[r2SCAN] Cu₂V₂Te₃ (space group P6₃/mmc): shear modulus = 30 GPa, Young's modulus = 78 GPa
[r2SCAN] V₃Mn₁₅Fe₃Si₇ (space group R3): shear modulus = 133 GPa, Young's modulus = 325 GPa
[r2SCAN+D4] Ge₂Si₄As (space group P3̄m1): shear modulus = 40 GPa, Young's modulus = 98 GPa
[r2SCAN] Y₂Au₃Al₅ (space group Cmc2₁): shear modulus = 58 GPa, Young's modulus = 147 GPa
[PBEsol] OsZn₅ (space group Immm): shear modulus = 74 GPa, Young's modulus = 192 GPa
[r2SCAN] Ca₂HgAsP (space group Cmc2₁): shear modulus = 31 GPa, Young's modulus = 76 GPa
[r2SCAN] AlSnSbO₆ (space group P312): shear modulus = 121 GPa, Young's modulus = 306 GPa
[r2SCAN+D4] PtGeS (space group Pca2₁): shear modulus = 88 GPa, Young's modulus = 222 GPa
[r2SCAN] Li₃Sc₂Al₁₅ (space group R3̄m): shear modulus = 61 GPa, Young's modulus = 146 GPa
[r2SCAN+U] Tl2CuAuO2 (space group F222): shear modulus = 10 GPa, Young's modulus = 26 GPa
[r2SCAN] Ca8Pd (space group Fm-3m): shear modulus = 10 GPa, Young's modulus = 25 GPa
[r2SCAN+rVV10] CsIn2SbAs (space group Pmmn): shear modulus = 11 GPa, Young's modulus = 30 GPa
[r2SCAN+D4] PoS₂ (space group R3̄m): shear modulus = 16 GPa, Young's modulus = 41 GPa
[r2SCAN] CaNd₃Sc₄Te₈ (space group P3̄m1): shear modulus = 33 GPa, Young's modulus = 83 GPa
[r2SCAN] ScMnNi₂ (space group P4/mmm): shear modulus = 50 GPa, Young's modulus = 133 GPa
[r2SCAN+U] O3-NaCoO2 (space group R-3m): shear modulus = 107 GPa, Young's modulus = 262 GPa
[r2SCAN] NbMoGa8 (space group Pm-3m): shear modulus = 52 GPa, Young's modulus = 131 GPa
[PBEsol] ScHf₂TiN₄ (space group Cmmm): shear modulus = 184 GPa, Young's modulus = 449 GPa
[r2SCAN] LaAsF (space group Cmce): shear modulus = 24 GPa, Young's modulus = 65 GPa
[r2SCAN+rVV10] K₈Ag₄InAl₃As₈ (space group P222): shear modulus = 18 GPa, Young's modulus = 45 GPa
[r2SCAN+U] Mg₃WO₆ (space group Pc): shear modulus = 90 GPa, Young's modulus = 228 GPa
[r2SCAN] YZnSn (space group P63/mmc): shear modulus = 49 GPa, Young's modulus = 120 GPa
[r2SCAN] hexagonal tantalum disilicide: shear modulus = 157 GPa, Young's modulus = 371 GPa; vs observed: shear modulus = 151 GPa (295 K, resonant ultrasound spectroscopy), Young's modulus = 337 GPa (293 K)
[r2SCAN] BaReOs₃Si₄ (space group Cm): shear modulus = 75 GPa, Young's modulus = 200 GPa